Simulation summary

- LuSbI6 in C2: HSE06+D3 cell volume per atom 43.9 Å³ per atom
- Zr₁₀ZnCdPb₆ in No. 162: DFT-r2SCAN cell volume per atom 22.4 Å³ per atom
- HoMn2Si2 in I4/mmm: SevenNet-l3i5 (machine-learned potential) cell volume per atom 15.5 Å³ per atom [lab value: volume 15.93 Å³/atom (diffraction)]
- Ir₈Te₅S₇ in No. 1: PET-OMAD-S+D3(BJ) (machine-learned potential) cell volume per atom 18.0 Å³ per atom
- Sc₅RhAu₄ in No. 123: PET-OMat-S (machine-learned potential) cell volume per atom 19.1 Å³ per atom
- Ba2AuP in I4/mmm: DFT-PBEsol cell volume per atom 28.9 Å³ per atom
- Pd₃CoPtNi₇ in No. 25: DFT-PBEsol cell volume per atom 12.0 Å³ per atom
- BaTeS₃ in No. 62: DFT-r2SCAN cell volume per atom 29.1 Å³ per atom
- CoNi₅ in No. 65: DFT-PBEsol cell volume per atom 10.4 Å³ per atom
- AuCu3-type UPb₃: DFT-PBEsol (remark: not the ground state) cell volume per atom 26.6 Å³ per atom [lab value: volume 27.49 Å³/atom (diffraction)]
- FrNa2Cu3P2 in R-3m: DFT-HSE06 cell volume per atom 24.2 Å³ per atom
- MgZn₂Se₂Te in No. 8: DFT-r2SCAN cell volume per atom 25.8 Å³ per atom
- La2RhAl4Ge2 in I4/mmm: DFT-r2SCAN cell volume per atom 20.9 Å³ per atom
- ScZrTiAl in No. 129: DFT-PBEsol cell volume per atom 19.0 Å³ per atom
- LuO₂ in No. 12: DFT-r2SCAN cell volume per atom 12.1 Å³ per atom
- SrCaIrPtSn₄ in No. 38: HISS+SOC cell volume per atom 23.1 Å³ per atom
- Ca₆SeTe₅ in No. 12: DFT-r2SCAN cell volume per atom 31.5 Å³ per atom
- Zr₄CoNi₃Ge₄ in No. 121: SevenNet-0 (machine-learned potential) cell volume per atom 15.9 Å³ per atom
- Cd5S4Te in I-4m2: DFT-PBEsol cell volume per atom 26.4 Å³ per atom
- MgZnPt₆ in No. 225: DFT-HSE06 cell volume per atom 14.9 Å³ per atom
- Sc₂Ag₂SnS₆ in No. 12: DFT-PBEsol cell volume per atom 20.1 Å³ per atom
- MnGaAl in No. 38: DFT-r2SCAN (remark: doubtful) cell volume per atom 16.2 Å³ per atom
- SrLa4Pt4 in I4/m: r2SCAN+D3(BJ) cell volume per atom 30.1 Å³ per atom
- Ni₆SnTeSe in No. 107: DFT-PBEsol cell volume per atom 14.1 Å³ per atom